Computed values

Sr2ZrTiO6 (I4/m); PBEsol; cell volume per atom: 12.7 Å³/atom
Ba2SrTi3O9 (Amm2); r²SCAN; cell volume per atom: 12.6 Å³/atom
rock-salt RbBr (Fm-3m), -2% uniaxial strain along [001]; PBE+D3(BJ); cell volume per atom: 39.6 Å³/atom; vs lab value: unstrained RbBr (Fm-3m): volume 40.65 Å³/atom (diffraction)
In4Se3S (P3m1), biaxial ε∥ = -0.75%, (0001) plane; PET-MAD-S 1.6+D3(BJ) (machine-learned potential); cell volume per atom: 28.3 Å³/atom
rock-salt SrO; SevenNet-0+D3(BJ) (machine-learned potential); cell volume per atom: 17.2 Å³/atom; vs lab value: volume 14.99 Å³/atom (diffraction)
Nb2PbO6 (R3), biaxial ε∥ = +1%, (0001) plane; PET-OMAD-S (machine-learned potential); cell volume per atom: 13.8 Å³/atom; vs lab value: unstrained Nb2PbO6 (R3m): volume 13.62 Å³/atom (diffraction)
LaSnPd2 (P4/mmm); PBE; cell volume per atom: 21.9 Å³/atom
RuGe (P6_3/mmc), initialized in the wurtzite phase; LDA; cell volume per atom: 17.7 Å³/atom
Sr2NBr (R-3m); PBE+D4; cell volume per atom: 24.5 Å³/atom; vs lab value: volume 24.37 Å³/atom (diffraction)
AlTa3Co8 (P3m1); MACE-MPA-0 (machine-learned potential); cell volume per atom: 12.5 Å³/atom
CuBaP (P6_3/mmc), +1% [0001] uniaxial strain; PET-OMat-S (machine-learned potential); cell volume per atom: 23.9 Å³/atom
LiCsSO (P3m1); PBE+D3; cell volume per atom: 26.2 Å³/atom
3C-SiC; PBEsol+D3; cell volume per atom: 10.3 Å³/atom; vs lab value: volume 10.35 Å³/atom (diffraction)
Ge3Si2C3 (P3m1); PET-OMat-S (machine-learned potential); cell volume per atom: 13.9 Å³/atom
Hg4S2SeTe (R3m); PET-OMAD-S (machine-learned potential); cell volume per atom: 28.3 Å³/atom
InYH6O6 (P-6); PBEsol; cell volume per atom: 8.4 Å³/atom